Calculated properties

When TiTaMo6 (space group P4/mmm) (+3% uniaxial strain along [100]) is calculated with DFT (PBEsol), the N(E) within ~0.2 eV of EF is 0.593 states/eV per atom.
We ran DFT (PBEsol) on ThCr2Si2-type LaPd2As2 and found that its N(E) within ~0.2 eV of EF is 0.341 states/eV per atom.
In the lab, Fe3Sn (P63/mmc) shows an ordered moment of 2.2 μB (for Fe, saturation magnetisation). We ran r2SCAN meta-GGA on Fe3Sn (space group P6_3/mmc) (FM ordering) and found that its N(E) within ~0.2 eV of EF is 0.545 states/eV per atom, its spin polarization ratio near the Fermi energy is -28.58 % and its maximum site-projected spin moment is 2.604 μ_B.
We ran r2SCAN+rVV10 on Pb2MnN2 (space group I4/mmm) and found that its N(E) within ~0.2 eV of EF is 0.285 states/eV per atom and its maximum site-projected spin moment is 3.559 μ_B.
We ran DFT (PBEsol) on Au2In3 (space group C2/m) (P = 0.5 GPa) and found that its N(E) within ~0.2 eV of EF is 0.365 states/eV per atom.
When CoAuCu (space group P3m1) (P = 2.5 GPa) is calculated with DFT (PBEsol), the N(E) within ~0.2 eV of EF is 0.932 states/eV per atom and the maximum site-projected spin moment is 1.691 μ_B.
We ran DFT (PBE) on AlGa3Bi4 (space group P-43m) (on the lattice of AlGa3Sb4) (remark: doubtful) and found that its N(E) within ~0.2 eV of EF is 0.036 states/eV per atom.
We ran DFT (PBEsol) on ordered Hf0.5Ti0.5Si (space group P2_1/m) ((001) in-plane biaxial strain of +1.6%, no out-of-plane cell relaxation) and found that its N(E) within ~0.2 eV of EF is 0.281 states/eV per atom and its average in-plane stress (tensile positive) is 5.639 GPa.
We ran DFT (PBEsol) on SrRuPt (space group Imma) (on the lattice of SrFePt) and found that its N(E) within ~0.2 eV of EF is 0.899 states/eV per atom.
We ran DFT (PBE) on delafossite AuAlO2 (space group R-3m) (remark: doubtful) and found that its N(E) within ~0.2 eV of EF is 0.058 states/eV per atom.
When RhCuAl4 (space group Cmmm) (at 10 GPa) is calculated with DFT (PBEsol), the N(E) within ~0.2 eV of EF is 0.383 states/eV per atom.
We ran TPSS on TiMoC (space group P3m1) (+1% strain along [0001], no Poisson relaxation) and found that its N(E) within ~0.2 eV of EF is 0.539 states/eV per atom and its average Fermi velocity is 1.977 10⁵ m/s.
We ran DFT (PBEsol) on Pt3Zn3Sn2 (space group Pm) (shear strain of +1.2% between the [010] and [100] directions) and found that its N(E) within ~0.2 eV of EF is 0.323 states/eV per atom, its total energy per atom referenced to zero strain is 0.401 meV/atom and its shearing stress (τ) is 0.637 GPa.
When ordered NiGe0.25Si0.75 (space group R3) (-1.5% biaxial strain parallel to (11-20)) is calculated with DFT (PBEsol), the N(E) within ~0.2 eV of EF is 0.335 states/eV per atom, the total energy per atom referenced to zero strain is 4.275 meV/atom and the average in-plane stress (tensile positive) is -3.876 GPa.
When hafnium monosilicide (space group Pnma) (lattice parameters set to TiSi values) is calculated with DFT (PBEsol), the N(E) within ~0.2 eV of EF is 0.195 states/eV per atom.
We ran DFT (PBEsol) on GaSbP6 (space group R3m) (+1% biaxial strain parallel to (0001)) and found that its N(E) within ~0.2 eV of EF is 0.192 states/eV per atom, its total energy per atom referenced to zero strain is 1.531 meV/atom and its average in-plane stress (tensile positive) is 1.373 GPa.